[HSE] GaIn4As5 in Imm2: E_form = -0.4 eV atom⁻¹
[GGA-PBEsol] CdPb3Sn2S6 in Pm, at 1.5 GPa: atomic volume = 24 A^3/atom
[r²SCAN] Sc2Ba2O5 in P4/mmm (remark: without LO-TO splitting): top zone-centre optical mode = 740 1/cm
[GGA-PBEsol] GaInZn2 in P4/mmm (remark: doubtful): average v_F = 11.16 10⁵ m/s
[OFR2] PdNbTi2 in Fm-3m: E_form = -0.3 eV atom⁻¹
[GGA-PBEsol] rhombohedral aluminum carbide, under biaxial strain of -0.75% in the (11-20) plane: atomic volume = 11 A^3/atom; vs experiment: unstrained Al4C3 (R-3m): volume 11.42 Å³/atom (diffraction)
[r²SCAN] Sn2CdCaO6 in Imm2: E_form = -2.0 eV atom⁻¹
[TPSS] CaCu2Zn2B in P4/mmm, on the lattice of CaRu2Zn2B: density of states within about 0.2 eV of the Fermi energy = 0.273 states/eV per atom
[SevenNet-l3i5+D3(BJ) (machine-learned potential)] SnGa2Si3O11 in P1: E_form = -2.2 eV atom⁻¹
[M06-2X] lithium magnesium borate in P-1, using the LiCdBO3 cell parameters: computed energy band gap = 8.6 eV
[MS2] SnGaNa in P63/mmc: density of states within about 0.2 eV of the Fermi energy = 0.080 states/eV per atom
[r²SCAN+D3(BJ)-ATM+SOC] hafnium tungstate in P-3m1, under biaxial strain of -1.6% in the (0001) plane: atomic volume = 16 A^3/atom
[HSE] Au3Ni in P4/mmm: E_form = 0.1 eV atom⁻¹
[DFT-LDA] Ag5F4Br in I4/m: E_form = -0.9 eV atom⁻¹
[GGA-PBEsol] InNi2La in R-3m: density of states within about 0.2 eV of the Fermi energy = 0.741 states/eV per atom, average v_F = 3.918 10⁵ m/s, G_VRH = 31.36 GPa, Hill Young's modulus E_H = 83.17 GPa, elastic stiffness coefficient c11 = 145.9 GPa, elastic stiffness coefficient c12 = 79.47 GPa
[DFT-LDA] TiZr2S3H3I3 in Cm: E_form = -1.2 eV atom⁻¹
[PET-OMat-S (machine-learned potential)] Cu3Au-type SnPt3, under biaxial strain of +2% in the (001) plane: lowest ω_opt(Γ) (< 0 if imaginary) = 64.86 1/cm
[r²SCAN] NbSiP in P4/nmm: density = 5.537 g cm⁻³, average distance from each atom to its closest neighbor = 2.553 Å, unit-cell parameter a = 3.429 Å, c = 7.753 Å, average nearest-neighbor distance at the 9-coordinate P site = 2.773 Å
[MACE-MPA-0 (machine-learned potential)] Ru3Cr5 in P4/mmm (remark: doubtful: the cell is unstable against strain in DFT): compression modulus = 216 GPa
[r²SCAN] FrK3F4 in Cmmm: E_form = -2.8 eV atom⁻¹
[PBEsol+DMFT] full-Heusler TaFe2Al in Fm-3m: largest screened d-shell local moment in the paramagnetic phase = 0.032 Bohr magnetons, instantaneous d-shell moment (maximum over sites) = 1.616 Bohr magnetons
[GGA-PBEsol] ZnCdTe2 in Pmm2: atomic volume = 31 A^3/atom
[vdW-DF-C09] Ag4La in I4/mmm: atomic volume = 21 A^3/atom
[HSE] LaCu5F8 in I-4m2 (remark: doubtful: two programs disagree under PBEsol): unit-cell parameter a = 8.214 Å
[SevenNet-0 (machine-learned potential)] AgPt2Pd2Sr in Imm2: lowest ω_opt(Γ) (< 0 if imaginary) = 51.30 1/cm
[GGA-PBEsol] CuCa in Cmcm, using the CaAu cell parameters: density of states within about 0.2 eV of the Fermi energy = 0.541 states/eV per atom, average v_F = 5.574 10⁵ m/s
[HSEsol] TiCo3Zn2 in P4/mmm: density of states within about 0.2 eV of the Fermi energy = 0.329 states/eV per atom
[MACE-MPA-0 (machine-learned potential)] BaBi2Al2O7 in R32: atomic volume = 19 A^3/atom
[SCAN+rVV10] Cu5Sc in F-43m: atomic volume = 13 A^3/atom
[GGA-PBEsol] Hf3ON in R3m: computed energy band gap = 0.0 eV
[PET-OMAD-S (machine-learned potential)] RbKS in P42/mmc: atomic volume = 35 A^3/atom
[GGA-PBEsol] CuAgAu2 in P4/mmm (remark: without LO-TO splitting): top zone-centre optical mode = 200 1/cm